Simulation summary

rSCAN gives SrAuBi [P-6m2] a D(E) averaged from about 0.2 eV below to about 0.2 eV above E_F of 0.225 states/eV per atom and an average band velocity magnitude at E_F of 3.923 10⁵ m/s.
HSE06 gives lead tetroxide (Pb3O4) [Pbam] (at 3 GPa) a cell length a of 6.800 Å, a unit cell dimension b of 9.786 Å, a cell parameter along the c axis of 3.404 Å, a density ρ of 10.05 g/cm3, a ⟨d_NN⟩ of 2.202 Å and a shortest bond length from Pb to its first coordination sphere of 2.132 Å. Measurements on Pb3O4 (minium, P42/mbc) at ambient pressure find a density of 8.92 g/cm³.
PET-MAD-S 1.6 (machine-learned potential) predicts that RbAgPtF6 [P312] has a Voigt–Reuss–Hill shear modulus of 4.70 GPa, a VRH Young's modulus of 13.22 GPa, a single-crystal elastic constant C11 of 39.99 GPa, a single-crystal elastic constant C12 of 35.09 GPa, a single-crystal elastic constant C13 of 17.98 GPa and a single-crystal elastic constant C33 of 21.14 GPa.
HSE03 gives BSiPN4 [R3] a theoretical minimum direct energy gap of 5.851 eV.
rev-vdW-DF2 gives RbCuScF6 [P312] (on the lattice of RbCuAlF6) (remark: doubtful: the average over energy may be far from the value at the Fermi level itself, and can even change the other way) a D(E) averaged from about 0.2 eV below to about 0.2 eV above E_F of 0.612 states/eV per atom.
HSE06+D3(BJ) predicts that C14N2H6SeS [P1] has an electron band mass of 0.44 m0.
PET-MAD-S 1.6 (machine-learned potential) predicts that lithium tetrachlorogallate (LiGaCl4) [I-4] has a single-crystal elastic constant C44 of 8.07 GPa, a polycrystalline Poisson's ratio ν (Hill average) of 0.233, a speed of sound (longitudinal, polycrystalline) of 2.399 km s⁻¹, a transverse elastic wave velocity in the polycrystal of 1.415 km s⁻¹ and a Debye temperature from elastic constants of 155.9 K.
HSE06 gives TaTi2 [Fd-3m] a cell volume per atom of 17.5 Å³/atom.
r²SCAN predicts that BaCu2O2 [I41/amd] (+1% uniaxial strain along [100]) has an electron band mass of 0.37 m0.
RPA@r2SCAN gives InGa2 [I4/mmm] a ΔE_f of 0.10 eV/atom.
PBEsol+SOC gives MoFe2Pt3 [P4/mmm] a magnetization M of 1.08 μB/atom.
r2SCAN+SOC gives Zr3O [R-3c] (+2.25% uniaxial strain along [11-20]) a theoretical band gap of 0.00 eV.
LDA gives CrPt4Ni3 [I4/mmm] (-2.4% uniaxial strain along [001]) (remark: doubtful) a MAE per atom (> 0 for easy axis) of -0.149 meV/atom, an E_MCA/V (easy axis positive) of -1.904 MJ/m³, a m_L (most magnetic element) of 0.054 Bohr magnetons, an E(ε) − E(0) of 4.414 meV/atom and an applied uniaxial stress (σ > 0 for tension) of -4.821 GPa.
r²SCAN gives Be8CoIrAl2 [P-4m2] (at 1.5 GPa) a cell volume per atom of 9.0 Å³/atom.
MACE-MPA-0 (machine-learned potential) gives InBi2Se4 [Pbam] (remark: doubtful: it relaxed to a cell whose proportions differ from the given one's by over 8%) a Voigt–Reuss–Hill shear modulus of 11.03 GPa, a VRH Young's modulus of 27.70 GPa, a polycrystalline Poisson's ratio ν (Hill average) of 0.256, a speed of sound (longitudinal, polycrystalline) of 2.208 km s⁻¹, a transverse elastic wave velocity in the polycrystal of 1.265 km s⁻¹ and a Debye temperature from elastic constants of 135.8 K.
PBEsol gives Gd2NiZn3 [Pmm2] a cell volume per atom of 18.9 Å³/atom.
r²SCAN predicts that thallium monotelluride (TlTe) [I4/mcm] has a cell volume per atom of 34.4 Å³/atom. Experiment gives TlTe (P42/nmc) a volume of 31.97 Å³/atom (diffraction).
TM gives PuRuB4 [Cmmm] (+3% uniaxial strain along [010]) (remark: not the ground state) a magnetization M of 0.75 μB/atom.
r²SCAN gives Rh4NiFe5 [P3m1] a ΔE_f of 0.03 eV/atom.
PBEsol predicts that ZrTi2MoZn2 [Cmmm] (+1.5% uniaxial strain along [001]) has a cell volume per atom of 16.2 Å³/atom.
PBEsol+D3 gives C26H12Se8 [P-1] (on the lattice of C26H12S8) (remark: doubtful) a direction-averaged hole mass m_h (harmonic mean) of 0.832 m0.
PBEsol gives MnCo5Sb [P4/mmm] a D(E) averaged from about 0.2 eV below to about 0.2 eV above E_F of 1.230 states/eV per atom, a spin polarisation near the Fermi level of 28.27 %, a largest local spin magnetic moment μ_spin of 1.410 Bohr magnetons, a MAE per atom (> 0 for easy axis) of -0.003 meV/atom, an E_MCA/V (easy axis positive) of -0.037 MJ/m³ and a m_L (most magnetic element) of 0.017 Bohr magnetons.
optB86b-vdW gives VSi2C3 [Cm] a magnetization M of 0.15 μB/atom.
r²SCAN gives Pb3Si13 [R3m] (+3% uniaxial strain along [0001]) a D(E) averaged from about 0.4 eV below to about 0.4 eV above E_F of 0.162 states/eV per atom, an E(ε) − E(0) of 8.648 meV/atom and an applied uniaxial stress (σ > 0 for tension) of 3.793 GPa.
BEEF-vdW gives niobium(IV) selenide (NbSe2) [P6_3mc] (-0.5% uniaxial strain along [11-20]) a D(E) averaged from about 0.4 eV below to about 0.4 eV above E_F of 0.745 states/eV per atom.
PET-MAD-S 1.6 (machine-learned potential) predicts that Nb3InN [Cmcm] has a Voigt–Reuss–Hill shear modulus of 60.91 GPa, a VRH Young's modulus of 159.5 GPa, a polycrystalline Poisson's ratio ν (Hill average) of 0.309, a speed of sound (longitudinal, polycrystalline) of 5.118 km s⁻¹, a transverse elastic wave velocity in the polycrystal of 2.691 km s⁻¹ and a Debye temperature from elastic constants of 354.9 K.
PET-MAD-S 1.6 (machine-learned potential) predicts that Ti3MoC4 [R-3m] has a cell volume per atom of 10.2 Å³/atom.
PBEsol+U predicts that BiIn2FeO6 [R3] (remark: not the ground state) has a magnetization M of 0.50 μB/atom.
HSE06 predicts that In2Al4As3Sb3 [P3m1] has a ΔE_f of -0.34 eV/atom.
LDA predicts that CsTaCl3 [P6_3/mmc] (remark: doubtful: a missing or small moment may come from starting with too little spin, or none) has a D(E) averaged from about 0.2 eV below to about 0.2 eV above E_F of 0.349 states/eV per atom.
r²SCAN gives Ru2Al3 [I4/mmm] a cell volume per atom of 13.5 Å³/atom.
PBEsol predicts that CoCu2 [P-3m1] (+3% biaxial strain in the (0001) plane) has a cell volume per atom of 11.4 Å³/atom.